compound	symmetry	system	measured	theory	remark	result
alpha-Ti	P63/mmc	at 10 GPa	Ti (P63/mmc) at ambient pressure: volume 17.66 Å³/atom (diffraction)	LDA	-	volume 15 Å³ per atom
In2Au	Fm-3m, #225	biaxially strained by -2% in the (001) plane	unstrained In2Au (Fm-3m): volume 22.91 Å³/atom (diffraction)	PBEsol	-	volume 23 Å³ per atom
ThCr2Si2-type Co2LaSi2	-	-	-	PBEsol	without LO-TO splitting	highest zone-center phonon frequency 388 cm⁻¹
V2W	Fd-3m, #227	at the lattice parameters of TaV2	-	PBE	-	density of states within about 0.2 eV of the Fermi level 0.581 states/eV per atom
cubic ZrN	-	biaxially strained by +2.4% in the (001) plane	unstrained ZrN (Fm-3m): volume 11.99 Å³/atom (diffraction)	PBEsol	-	volume 12 Å³ per atom
MgO	Fm-3m	+1.2% biaxial strain in the (001) plane	unstrained MgO (Fm-3m): band gap 7.83 eV	HSE06@PBE	-	theoretical smallest direct gap 6.274 eV
rutile GeO2	P42/mnm, #136	under an applied pressure of 8 GPa	GeO2 (P42/mnm) at ambient pressure: volume 9.21 Å³/atom (diffraction)	PBE	-	volume 9 Å³ per atom
AlBN2	R3m, #160	+3% biaxial (0001) strain at constant perpendicular cell length	-	LDA	-	hole mass (harmonic mean over directions) 0.779 m_e; energy relative to the unstrained cell 26.90 meV/atom; mean in-plane stress, positive in tension 17.07 GPa
ZnO	-	under an applied pressure of 12 GPa	ZnO (P63mc) at ambient pressure: band gap 3.2 eV (300 K)	B3LYP	-	theoretical band gap 3.1 eV
AlSc3N4	Imm2, #44	-	-	PBEsol	-	volume 12 Å³ per atom
α-Pt2Si	-	biaxially strained by +0.5% in the (001) plane	unstrained Pt2Si (I4/mmm): volume 15.49 Å³/atom (diffraction)	MACE-MPA-0 (machine-learned potential)	-	volume 16 Å³ per atom
sphalerite (ZnS)	-	-	thermal conductivity 0.27 W/(cm K) (cubic, 300 K)	PET-MAD-S 1.6 (machine-learned potential)	-	mean lattice thermal conductivity at 300 K 46.85 W/(m K); mean lattice thermal conductivity at 300 K with a single isotope of each element 54.48 W/(m K)
GaN	-	+1.6% biaxial (11-20) strain at constant perpendicular cell length	unstrained GaN (wurtzite, P63mc): band gap 3.4 eV (at Γ)	r²SCAN	-	theoretical band gap 2.0 eV
Al3Ag	R-3m, #166	-	-	EAM (force field)	-	volume 17 Å³ per atom
alpha-Sn	-	biaxially strained by +1% in the (001) plane	Sn (alpha (diamond cubic), Fd-3m): highest zone-centre phonon 196.7 cm⁻¹ (film, 300 K, Raman mapping)	PBE	without LO-TO splitting	highest zone-center phonon frequency 180 cm⁻¹
Zn2CaSr3N4	Amm2, #38	-	-	optB88-vdW	doubtful: it includes the strain energy of another functional's geometry	energy of mixing from Ca2ZnN2 and Sr2ZnN2 in the I4/mmm structure 21.00 meV/atom